## FeCoNi2 (P4/mmm)
DFT-r2SCAN results
bulk modulus: 210 GPa

## scheelite-type dysprosium vanadate
DFT-r2SCAN results
bulk modulus: 162 GPa
expt.: bulk modulus = 153 GPa (powder, high-pressure XRD in boron nitride)

## Sr3AgAl4 (Pmmn)
DFT-r2SCAN results
bulk modulus: 37 GPa

## Y2Au5Zn5 (Pmmm)
DFT-r2SCAN results
bulk modulus: 116 GPa

## HoNi2Ge2 (I4/mmm)
DFT-r2SCAN results
bulk modulus: 133 GPa

## Ti5MoIn2 (I4/mmm)
DFT-r2SCAN results
bulk modulus: 123 GPa

## Sc4Cu2ZnGa (R-3m)
DFT-r2SCAN results
bulk modulus: 90 GPa

## KNd(SO4)2·H2O (P21/c)
DFT-r2SCAN results
bulk modulus: 37 GPa

## Zr10Si3Sb3 (P-62m)
DFT-r2SCAN results
bulk modulus: 121 GPa

## Li-exchanged natrolite (Li2Al2Si3O10·2H2O)
DFT-r2SCAN results
bulk modulus: 44 GPa

## Y2IrGa (P21/m)
DFT-r2SCAN results
bulk modulus: 87 GPa

## Ta5GaP2 (I4/mcm)
DFT-r2SCAN results
bulk modulus: 217 GPa